When tetragonal MgYSn2 [P4/mmm, No. 123] is calculated with DFT (LDA), the formation enthalpy is -0.58 eV atom⁻¹.
We ran r2SCAN+SOC on tetragonal MgCdPt2In2 [P-4m2, No. 115] (remark: doubtful: it includes the strain energy of another functional's geometry) and found that its formation enthalpy is -0.55 eV atom⁻¹.
We ran PET-OMAD-S (machine-learned potential) on cubic MgZrIrAl [F-43m, No. 216] and found that its atomic volume is 16.5 A^3/atom.
When In2Al2AsSb3 [R3m] is calculated with LAK (remark: doubtful: it includes the strain energy of another functional's geometry), the formation enthalpy is -0.27 eV atom⁻¹.
We ran MS1 on monoclinic Ta5Au [C2/m, No. 12] and found that its atomic volume is 17.5 A^3/atom.
We ran DFT-PBEsol on TaRuRhAl [I-4m2] and found that its atomic volume is 14.5 A^3/atom.
We ran DFT-HSE06 on cubic Ba3Ca [Pm-3m, No. 221] and found that its density of states N(E) averaged over approximately E_F ± 0.2 eV is 1.135 states/eV per atom and its Fermi-surface average of v_F is 2.701 10⁵ m/s.
When rhombohedral NaLi2MoF6 [R-3, No. 148] (+1.5% strain applied along the [0001] axis) is calculated with optB88-vdW, the net magnetic moment μ is 0.30 μB per atom.
We ran PET-OMat-S (machine-learned potential) on trigonal CsGaAsH [P3m1, No. 156] and found that its formation enthalpy is -0.36 eV atom⁻¹.
When monoclinic HfWMo2Te8 [C2, No. 5] is calculated with rVV10, the formation enthalpy is -0.18 eV atom⁻¹.
We ran rev-vdW-DF2 on β-PbO [Pbcm] and found that its atomic volume is 19.4 A^3/atom. Measurements on PbO (Pbcm) find a volume of 19.30 Å³/atom (diffraction).
We ran AM05 on tetragonal SrAl2Se4 [P4/nbm, No. 125] and found that its electron effective mass is 0.40 mₑ.
When tetragonal CsRbK2OI2 [I4mm, No. 107] is calculated with SCAN+rVV10, the formation enthalpy is -1.64 eV atom⁻¹.
We ran PET-OMAD-S+D3(BJ) (machine-learned potential) on orthorhombic CsMgAgS2 [Cmme, No. 67] (+1.5% (010) biaxial strain) and found that its ΔE vs. the undeformed cell is 1.920 meV per atom and its direction-averaged in-plane stress σ_ip (positive for tension) is 0.798 GPa.
We ran MACE-MPA-0+D3(BJ) (machine-learned potential) on monoclinic Mg2BrI3 [Pm, No. 6] and found that its modulus of rigidity (Hill average) is 9.46 GPa, its aggregate Young's modulus Y (VRH) is 23.95 GPa and its VRH Poisson's ratio is 0.266.
When ScSbSe [P4/nmm] is calculated with DFT-PBEsol, the elastic modulus C33 is 115.8 GPa, the elastic modulus C44 is 26.20 GPa, the VRH Poisson's ratio is 0.228, the longitudinal acoustic velocity (polycrystalline average) is 4.452 km s⁻¹, the v_t (polycrystal) is 2.643 km s⁻¹ and the Θ_D (elastic) is 305.7 K.
When orthorhombic Al4CO4 [Cmc2_1, No. 36] (+2.25% uniaxial deformation along [001], cell otherwise fixed) is calculated with TPSS, the calculated band gap is 3.91 eV.
We ran LAK on tetragonal Ru2Ni2GeSi [P4mm, No. 99] and found that its density of states N(E) averaged over approximately E_F ± 0.2 eV is 0.337 states/eV per atom, its spin polarization ratio near the Fermi energy is -50.66 % and its highest spin magnetic moment among all atomic sites is 1.329 μ_B.
We ran DFT-HSE06 on cubic Sc2TiAl [Fm-3m, No. 225] (remark: doubtful) and found that its K_0 is 77 GPa.
When tetragonal BaGa4Al3 [P4/mmm, No. 123] is calculated with r2SCAN+SOC, the formation enthalpy is -0.26 eV atom⁻¹.
When tetragonal ZnYPd2 [P4/mmm, No. 123] is calculated with DFT-PBEsol, the formation enthalpy is -0.68 eV atom⁻¹.
We ran PET-OMat-S (machine-learned potential) on Al4N3P [P-43m] (at 8 GPa) and found that its atomic volume is 12.2 A^3/atom.
We ran rMS-RPBEl on TiSe2 [Pbcn] (-2.4% biaxial strain in the (001) plane) and found that its atomic volume is 21.6 A^3/atom. Measurements on unstrained TiSe2 (P-3m1) find a volume of 21.60 Å³/atom (diffraction).
We ran optB86b-vdW on TiNbN [P4/nmm] and found that its atomic volume is 12.7 A^3/atom.